{"formula": "AgCuO2", "sg": "C2/m", "case": "-2% biaxial strain in the (001) plane", "xc": "PBE+rVV10L", "volume [Å³/atom]": 12.1, "expt.": "unstrained AgCuO2 (R-3m): volume 12.39 Å³/atom (diffraction)"}
{"formula": "rhombohedral Zr4WSi5", "sg": "R-3m, rhombohedral", "case": "under 2 GPa", "xc": "r2SCAN meta-GGA", "volume [Å³/atom]": 18.5}
{"formula": "TiNbCSi", "sg": "R3m", "case": "at 6 GPa", "xc": "revTPSS", "volume [Å³/atom]": 13.0}
{"formula": "rutile HfO2", "sg": "P42/mnm", "xc": "DFT (PBEsol)", "volume [Å³/atom]": 12.5, "expt.": "HfO2 (P21/c): volume 11.53 Å³/atom (diffraction)"}